First-principles data

## c-AsB, (110)-oriented surface, t_film = 22.0 Å
LAK results
remark: doubtful: it includes the strain energy of another functional's geometry
surface energy: 1.6 J/m²

## LuPO4 (I41/a), In substituting for Lu, 1 in 4
HISS results
computed widest gap near the Fermi level: 6.448 eV
computed gap between filled and empty levels: 6.448 eV
experiment: undoped LuPO4 (I41/amd): optical gap 8.6 eV (host exciton creation energy)

## intermetallic Co2NiAg (P4mm, #99), (110)-oriented surface, t_film = 3.7 Å
EAM (force field) results
surface energy: 1.6 J/m²

## lanthanum bismuth oxide La3BiO (R-3m, #166), nitrogen atom occupying an oxygen lattice site, 1-in-9 replacement
MS0 results
density of states within about 0.4 eV of the Fermi level: 1.009 states/eV per atom